At the revPBE+D3 level, ordered scheelite-type Bi<sub>3</sub>FeMo<sub>2</sub>O<sub>12</sub> (remark: D3 may have made this false) shows an energy of formation of -1.61 eV/atom.

At the rVV10 level, full-Heusler Ru<sub>2</sub>TiGe shows an energy of formation of -0.63 eV/atom.

Experimentally, Nb2C (β) has a formation enthalpy of -195 kJ/mol, or -0.67359 eV/atom (298.15 K). At the PBE0 level, alpha-Nb<sub>2</sub>C (space group Pnma) shows an energy of formation of -0.69 eV/atom.

In experiments on NiI2 (R-3m), the formation enthalpy is -22.4 kcal/mol (298 K). At the OFR2 level, CdCl2-type NiI<sub>2</sub> (space group R-3m) shows an energy of formation of -0.24 eV/atom.

In experiments on Mn7SiO12 (I41/acd), the formation enthalpy is -4260 kJ/mol (braunite, 298.15 K). At the HSE level, braunite (Mn<sub>7</sub>SiO<sub>12</sub>) shows an energy of formation of -2.09 eV/atom.

At the GGA-PBEsol level, Na2Ga2GeS6 (space group Fdd2) shows an energy of formation of -0.82 eV/atom.

Experimentally, RbF (Fm-3m) has a formation enthalpy of -557.7 kJ/mol (B1, 298.15 K). According to MACE-MPA-0 (a learned potential that was trained on PBE), at its own relaxed structure and not DFT's, rock salt RbF (space group Fm-3m) has an energy of formation of -2.65 eV/atom.

According to r2SCAN+rVV10, corrected for spin-orbit coupling, tetragonal CsPb<sub>2</sub>Br<sub>5</sub> has an energy of formation of -1.27 eV/atom.

At the DFT-LDA level, Yb<sub>2</sub>Ni<sub>12</sub>P<sub>7</sub> (space group P-6) shows an energy of formation of -0.86 eV/atom.

According to BLYP, Cs<sub>2</sub>CuNbSe<sub>4</sub> (space group Fddd) has an energy of formation of -1.10 eV/atom.

According to optB88-vdW, Ba<sub>4</sub>Cu<sub>3</sub>Ge<sub>20</sub> clathrate has an energy of formation of -0.32 eV/atom.

At the RPBE level, Zn2MoO4(TeO3) (space group P21) (remark: it relaxed far from the starting structure) shows an energy of formation of -1.46 eV/atom.

According to BEEF-vdW, calcite-type FeBO<sub>3</sub> has an energy of formation of -1.82 eV/atom.

According to rVV10, SrFe<sub>12</sub>O<sub>19</sub> (space group P6<sub>3</sub>/mmc) has an energy of formation of -1.56 eV/atom.

According to r2SCAN0, BaFeF<sub>4</sub> (space group Cmc2<sub>1</sub>) has an energy of formation of -3.60 eV/atom.

In the lab, Mg2Ge (Fm-3m) shows a formation enthalpy of -115 kJ/mol. At the revTPSS level, antifluorite Mg2Ge (space group Fm-3m) shows an energy of formation of -0.30 eV/atom.

At the rVV10 level, CoSb<sub>2</sub>O<sub>6</sub> (space group P4<sub>2</sub>/mnm) shows an energy of formation of -1.37 eV/atom.

Experiment gives CaFeSi2O6 (C2/c) a formation enthalpy of -2839.9 kJ/mol, or -2.9434 eV/atom (hedenbergite, 298.15 K). At the RPBE level, CaFeSi<sub>2</sub>O<sub>6</sub> (space group C2/c) shows an energy of formation of -2.33 eV/atom.

According to r2SCAN0, WAl4 (space group Cm) has an energy of formation of -0.21 eV/atom.

At the revTPSS level, Sc<sub>3</sub>CrO<sub>6</sub> (space group R-3) shows an energy of formation of -3.23 eV/atom.

At the OFR2 level, Bi<sub>6</sub>Cu<sub>3</sub>S<sub>10</sub>I (space group Pnma) shows an energy of formation of -0.36 eV/atom.

In experiments on MgS (Fm-3m), the formation enthalpy is -351.6 kJ/mol (298 K). At the PBE+D3 level, MgS (space group F-43m) shows an energy of formation of -1.46 eV/atom.

At the AM05 level, Ba<sub>2</sub>BiInSe<sub>5</sub> (space group Cmc2<sub>1</sub>) shows an energy of formation of -1.22 eV/atom.

In experiments on PbSiO3 (P2/c), the formation enthalpy is -273.83 kcal/mol (alamosite). According to vdW-DF3-opt2, PbSiO<sub>3</sub> (space group P2/c) has an energy of formation of -2.30 eV/atom.

At the LAK level, lacunar spinel GaV<sub>4</sub>Se<sub>8</sub> (space group F-43m) shows an energy of formation of -0.85 eV/atom.

According to vdW-DF3-opt2, Sm2Ti2O5S2 (space group I4/mmm) has an energy of formation of -3.09 eV/atom.

In the lab, SiC (F-43m) shows a formation enthalpy of -65 kJ/mol, or -0.337 eV/atom (β, 298.15 K). According to rev-vdW-DF2, zinc blende SiC has an energy of formation of -0.26 eV/atom.

As measured, TiBr2 (P-3m1) has a formation enthalpy of -95 kcal/mol (298 K). At the vdW-DF3-opt2 level, TiBr2 (space group P-3m1) shows an energy of formation of -1.11 eV/atom.

At the r2SCAN+D3 level, Ce3Ga3Ge2O10S3 (space group P-62c) shows an energy of formation of -2.38 eV/atom.

At the vdW-DF-cx level, Na<sub>6</sub>Si<sub>3</sub>OS<sub>8</sub> (space group P2<sub>1</sub>/c) shows an energy of formation of -1.24 eV/atom.

As measured, Zn2Te3O8 (C2/c) has a formation enthalpy of -1722 kJ/mol, or -1.373 eV/atom (powder, 298.15 K, acid-solution calorimetry in 5 N HCl). At the HSE06, corrected for spin-orbit coupling level, zincospiroffite (Zn<sub>2</sub>Te<sub>3</sub>O<sub>8</sub>) shows an energy of formation of -1.16 eV/atom.

According to BLYP, BaEu<sub>2</sub>ZnO<sub>5</sub> (space group Pnma) has an energy of formation of -2.57 eV/atom.